Computed values

TaInP2O8 [C2/m]
functional: HSE06
volume: 16.5 Å³/atom

RuAl2 [I4/mmm], +0.5% uniaxial strain along [001]
functional: HSE06
volume: 13.6 Å³/atom

ordered In0.6Ga0.4P0.4As0.6 [Imm2], ε_biax = -3.6% in the (010) plane
functional: r²SCAN
volume: 23.9 Å³/atom

CuTi3 [Pm-3m], ε_biax = -1% in the (110) plane
functional: PBEsol
volume: 14.9 Å³/atom
experiment: unstrained CuTi3 (P4/mmm): volume = 15.53 Å³/atom (diffraction)